Calculated properties

With r2SCAN, from the optical spectrum, we obtain for PtCa2 in #62 a ħω_p (Drude) of 2.83 eV.
With DFT (r2SCAN), we obtain for TmPt4Al in I4/mmm (remark: 4f levels left out) a calculated energy gap of 0.00 eV.
With hybrid DFT (HSE06), we obtain for LiIn(CO3)2 in R-3 an electronic dielectric constant of 2.85, a min. optical phonon freq. (Γ point) of 161 cm-1 and a frequency of the highest optical mode at the Γ point (LO–TO splitting included) of 1625 cm-1.
With r2SCAN+rVV10, we obtain for MnKP in #129 a maximum local magnetic moment of 3.88 Bohr magnetons, a saturation magnetisation μ_0M_s of 0.00 T and an energy by which FM order is favored over the best competing order of -472 meV per magnetic atom. As measured, it has an ordered moment of 3.96 μB (powder, for Mn, 12 K, neutron diffraction).
With DFT (r2SCAN), we obtain for α-strontium phosphate a formation energy from the elements of -3.16 eV/atom. Measurements on it find a formation enthalpy of -4129 kJ/mol (298 K).
With DFT (r2SCAN), we obtain for IrLaP in #198 a cell volume per atom of 20.9 A^3/atom.
With DFT (r2SCAN), we obtain for URuGe in Pnma (no spin) a formation energy from the elements of -0.42 eV/atom.
Calculations on SnS in P4/nmm with hybrid DFT (HSE06) yield a calculated minimum vertical gap between the valence and conduction bands of 1.11 eV. In the lab, SnS (orthorhombic, Pnma) shows a smallest direct gap of 1.3 eV (approximate).
Calculations on GaAcO3 in #74 with hybrid DFT (HSE06) yield a calculated minimum vertical gap between the valence and conduction bands of 5.02 eV and a D_calc of 9.35 g/cm³.
Calculations on AlCuGe2As4 in #82 with HSE06 with spin-orbit coupling yield an offset of the lowest direct bandgap above the fundamental bandgap (HSE06 hybrid functional with spin–orbit interaction) of 0.07 eV and a SOC-induced band gap narrowing (HSE06) of 0.08 eV.
With DFT (r2SCAN), we obtain for Co2Y3Ca in #156 a D_calc of 4.16 g/cm³, a formation energy with respect to competing phases of 36 meV/atom, a cohesive energy of 4.03 eV/atom and a D(EF) of 0.50 per eV per atom.
Calculations on GaAuO3 in #51 with r2SCAN+rVV10 yield a min. optical phonon freq. (Γ point) of 49 cm-1 and a frequency of the highest optical mode at the Γ point (LO–TO splitting included) of 856 cm-1.